DFT results

At the r²SCAN level, Sr2CdUO6 in P21/c shows a density of 6.88 g/cm³, an energy above competing phases of 2 meV/atom and a cohesive energy of 5.69 eV/atom. At the r²SCAN level, LuPtC2 in Amm2 shows a shear modulus of 75 GPa and a Young's modulus of 196 GPa. According to HSE06, rutile ZnF2 in P42/mnm has a calculated band gap of 6.16 eV. Experimentally, it has a band gap of 7.0 eV. At the r²SCAN level, NaCoO2 in Fd-3m shows a density of 5.20 g/cm³, an energy above competing phases of 40 meV/atom and a cohesive energy of 4.42 eV/atom. According to r²SCAN, Ni2CoSe4 in Fd-3m has a volume of 18.1 Å³/atom. At the r²SCAN level, KB2F7 in P212121 shows a volume of 13.6 Å³/atom. At the r²SCAN level, CoZrF7 in Cmcm shows a volume of 13.9 Å³/atom. According to r2SCAN+rVV10, Li5PO in Pnma has a volume of 11.5 Å³/atom. At the r2SCAN+rVV10 level, CoMnO3(OH) in P21 shows a calculated least direct gap of 1.15 eV. At the r²SCAN level, Li2MgSiO4 in Pmn21 shows an energy of formation of -2.81 eV/atom. According to r2SCAN+U, Cs3CoFeO5 in Cmcm has a density of 4.66 g/cm³ and an energy above competing phases of 68 meV/atom. At the r²SCAN level, Li3AlN2 in I-42d shows a shear modulus of 103 GPa and a Young's modulus of 237 GPa. At the HSE06 level, Lu3O4I in Cmcm shows a calculated least direct gap of 5.01 eV. According to HSE06, Li2SiAs2 in I-42d has a calculated band gap of 2.09 eV. At the r²SCAN level, CaMgH4 in Cmc21 shows a net moment of 0.00 μB/atom. At the r2SCAN+rVV10 level, RbSm2Ag3Se5 in Cmcm shows an energy of formation of -1.31 eV/atom. According to HSE06, K2ZnSiS4 in I-4 has a calculated least direct gap of 4.42 eV, a density of 2.50 g/cm³ and an energy above competing phases of 42 meV/atom. According to a learned potential, on a structure that the potential relaxed and DFT didn't, V3Sn2Se2 in R-3m has a volume by a learned potential, on a structure that it relaxed and DFT didn't of 18.47 Å³ per atom, a formation energy by a learned potential, on a structure that it relaxed and DFT didn't of -0.424 eV per atom and an energy above rivals by a learned potential, on a structure that it relaxed and DFT didn't of 106 meV per atom. At the r²SCAN level, LaMnFeGe2 in Cmme shows a density of 6.90 g/cm³, an energy above competing phases of 32 meV/atom, a cohesive energy of 4.45 eV/atom and a states at Fermi level of 0.63 per eV per atom. According to PBE, MgNi11H6 in P-3m1 has a net moment of 0.00 μB/atom. At the r2SCAN+D4 level, Se2S3Cl2 in C2 shows an energy of formation of -0.09 eV/atom. According to HSEsol, Li2CdSiS4 in Pc has a calculated band gap of 4.30 eV. When Li2CdSiS4 (Pmn21) is measured, the band gap is 3.76 eV. According to HSE06 with spin-orbit coupling, Na3CuC4 in R3m has an excess of the least direct gap over the band gap by HSE06 with spin-orbit coupling of 0.15 eV and a narrowing of HSE06's band gap by spin-orbit coupling of 0.02 eV. According to PBE, ReP2 in Pnnm (treated as non-magnetic) has a density of 8.93 g/cm³, a cohesive energy of 5.25 eV/atom and a states at Fermi level of 0.45 per eV per atom. In experiments on ReP2 (cubic), the density is 8.83 g/cm³. According to an optimally tuned hybrid (PBE-based, with a spin-orbit correction), GaAl3N4 in Pmn21 has a calculated excess of the least direct gap over the band gap, by the optimally tuned hybrid of 0.00 eV. According to r²SCAN, Cs3SbO4 in P-43m has a density of 4.36 g/cm³, an energy above competing phases of 88 meV/atom and a cohesive energy of 3.62 eV/atom. At the r²SCAN level, Cs2SbCl6 in P4/mmm shows a calculated band gap of 0.00 eV. According to r²SCAN, LiVMoO4 in Imma (treated as non-magnetic) has a density of 5.19 g/cm³, a cohesive energy of 5.49 eV/atom and a states at Fermi level of 0.763 per eV per atom. At the an optimally tuned hybrid (PBE-based, from PBEsol's permittivity) level, Cs3HoO3 in C2/m (permittivity: PBEsol) (remark: 4f levels left out) shows a calculated excess of the least direct gap over the band gap, by the optimally tuned hybrid of 0.04 eV, a tuned share of exact exchange at short range of 23.9 % and a spread of the Wannier function that it's tuned on of 1.65 Å². At the r2SCAN+rVV10 level, Nb2Pb15S3 in P-6m2 shows a density of 10.43 g/cm³, an energy above competing phases of 17 meV/atom, a cohesive energy of 3.79 eV/atom and a states at Fermi level of 0.43 per eV per atom. At the optB86b-vdW level, CsLiCl2 in P4/nmm shows a density of 3.16 g/cm³ and an energy above competing phases of 0 meV/atom. According to HSE06, Li2Te2O5 in C2/c has a calculated least direct gap of 3.94 eV.